{"formula": "BiSbTe4", "sg": "C2/m", "xc": "PET-MAD-S 1.6 (machine-learned potential)", "volume [Å³/atom]": 33.4}
{"formula": "KCdI3", "sg": "Pm-3m, cubic", "case": "at 4 GPa", "xc": "DFT (PBEsol)", "volume [Å³/atom]": 35.5}
{"formula": "Co3NiSi8", "sg": "Pm-3m, cubic", "xc": "vdW-DF-C09", "volume [Å³/atom]": 12.8}
{"formula": "Pb3HgSe4", "sg": "R3m, rhombohedral", "xc": "PET-OMAD-S (machine-learned potential)", "volume [Å³/atom]": 35.1}
{"formula": "In2AsP", "sg": "P2_1/m, monoclinic", "xc": "DFT (PBE)", "volume [Å³/atom]": 28.4}
{"formula": "ZnCdIn4Se8", "sg": "C2, monoclinic", "xc": "PET-OMat-S+D3(BJ) (machine-learned potential)", "volume [Å³/atom]": 27.6}
{"formula": "B20 cobalt monosilicide", "xc": "rSCAN", "volume [Å³/atom]": 10.6}
{"formula": "Ti4Nb3Al9", "sg": "P4/mmm, tetragonal", "case": "under biaxial strain of -1% in the (001) plane", "xc": "DFT (PBEsol)", "volume [Å³/atom]": 15.8}
{"formula": "ZrTi2PdSi4", "sg": "Pm", "case": "+1.5% biaxial strain in the (010) plane", "xc": "DFT (PBEsol)", "volume [Å³/atom]": 15.5}
{"formula": "TaMoSSe3", "sg": "P3m1, trigonal", "xc": "PBE+D3(BJ)", "volume [Å³/atom]": 19.9}
{"formula": "Sn3Ge3Si4", "sg": "Imm2, orthorhombic", "case": "under biaxial strain of -1.5% in the (001) plane", "xc": "DFT (PBEsol)", "volume [Å³/atom]": 24.8}
{"formula": "TiSi2O6", "sg": "C222, orthorhombic", "case": "under biaxial strain of +3% in the (001) plane", "xc": "DFT-LDA", "volume [Å³/atom]": 15.5}
{"formula": "monoclinic lithium zirconate", "sg": "C2/c, monoclinic", "xc": "DFT-LDA", "volume [Å³/atom]": 9.7}
{"formula": "ZrSi5N8", "sg": "I-4", "xc": "GFN1-xTB (tight binding)", "volume [Å³/atom]": 11.0}
{"formula": "Cu2SnPAs", "sg": "P4mm, tetragonal", "xc": "DFT (PBE)", "volume [Å³/atom]": 20.2}
{"formula": "Li3Cu4NbO8", "sg": "C2/m, monoclinic", "case": "uniaxially strained by -2.4% along [001]", "xc": "DFT (PBEsol)", "volume [Å³/atom]": 9.5}
{"formula": "In3GaS4", "sg": "I422, tetragonal", "case": "at 0.5 GPa", "xc": "PET-OMat-S (machine-learned potential)", "volume [Å³/atom]": 24.6}
{"formula": "AgCu3Pd2Sn2", "sg": "R3m, rhombohedral", "xc": "DFT (PBEsol)", "volume [Å³/atom]": 15.3}
{"formula": "Sr2SnTiO6", "sg": "P4/mmm, tetragonal", "xc": "rigid-ion Morse (force field)", "volume [Å³/atom]": 12.8}
{"formula": "PbSi3C4", "sg": "Amm2, orthorhombic", "case": "Amm2 ordering", "xc": "GFN1-xTB (tight binding)", "volume [Å³/atom]": 12.5}
{"formula": "Ga4As3Sb", "sg": "R3m, rhombohedral", "case": "under biaxial strain of -1.6% in the (0001) plane", "xc": "r2SCAN meta-GGA", "volume [Å³/atom]": 23.6}
{"formula": "Mo2N", "sg": "I41/amd", "xc": "CHGNet 0.3.0 (machine-learned potential)", "volume [Å³/atom]": 12.2, "observed": "volume 11.76 Å³/atom (diffraction)"}
{"formula": "carbon dioxide (CO2)", "sg": "P6_222, hexagonal", "xc": "r2SCAN meta-GGA", "volume [Å³/atom]": 8.1, "observed": "CO2 (Pa-3): volume 14.82 Å³/atom (150 K, diffraction)"}
{"formula": "HfTi4N5", "sg": "R-3m, rhombohedral", "xc": "GFN1-xTB (tight binding)", "volume [Å³/atom]": 9.4}